DFT results

We ran vdW-DF-cx on sillenite bismuth silicon oxide and found that its energy of formation is -1.5 eV per atom.
When defect chalcopyrite HgIn2Te4 (space group I-4) is calculated with HSE06, corrected for spin-orbit coupling, the calculated band gap is 1.0 eV. Experiment gives HgIn2Te4 (I-4) a band gap of 0.86 eV.
We ran r²SCAN0 on NaCrSi2O6 (space group C2/c) and found that its elastic constant C33 is 324 GPa, its elastic constant C44 is 80.8 GPa and its elastic constant C66 is 110 GPa.
When c-boron nitride is calculated with B3LYP, the energy of formation is -1.2 eV per atom. In experiments on BN (F-43m), the formation enthalpy is -266.8 kJ/mol, or -1.383 eV/atom (cubic (c-BN), 298 K, fluorine combustion calorimetry).
When CdCl2 (space group R-3m) is calculated with hybrid DFT (HSE06) (remark: the highest of several in any direction), the LO phonon at Γ is 230 cm⁻¹.
When D03 Fe3Ga is calculated with r²SCAN+D3, the volume is 12 Å³ per atom. In the lab, Fe3Ga (Pm-3m) shows a volume of 12.67 Å³/atom (diffraction).
When B2 IrAl (space group Pm-3m) is calculated with revTPSS, the volume is 13 Å³ per atom.
When bismuth telluroiodide (space group P3m1) is calculated with revPBE (remark: it relaxed far from the starting structure), the energy of formation is -0.4 eV per atom. When it is measured, the formation enthalpy is -82.58 kJ/mol (298 K, EMF data of Aliev and Babanly 2008).
We ran hybrid DFT (HSE06) on α-thallium and found that its Debye temperature is 92.3 K. In experiments on it, the Debye temperature is 79 K (hcp).
We ran vdW-DF3-opt2 on Lu5Sn3 (space group P63/mcm) and found that its volume is 26 Å³ per atom.
We ran rVV10 on fluorite-type CoSi2 (space group Fm-3m) and found that its volume is 13 Å³ per atom. Experiment gives it a volume of 12.87 Å³/atom (diffraction).
When CsCl-type ruthenium aluminide is calculated with HSEsol, the net moment is 0.1 μB per atom.
We ran PBE+D3 on Ag7AsS6 (space group P213) and found that its volume is 20 Å³ per atom. As measured, Ag7AsS6 (P213) has a volume of 20.52 Å³/atom (diffraction).
We ran revPBE on HfAu2 (space group I4/mmm) and found that its lattice constant a is 3.599 Å and its lattice constant c is 8.833 Å. When HfAu2 (I4/mmm) is measured, a = 3.52 Å (MoSi2 type).
When β-germanium nitride is calculated with r²SCAN-L, the energy of formation is -0.1 eV per atom. When Ge3N4 (phase not stated) is measured, the formation enthalpy is -15.1 kcal/mol (298 K).
We ran MS2 on BaMn2Sb2 (space group I4/mmm) and found that its calculated band gap is 0.2 eV. As measured, BaMn2Sb2 (I4/mmm) has a band gap of 0.41 eV (tetragonal ThCr2Si2-type, four-probe electrical resistivity).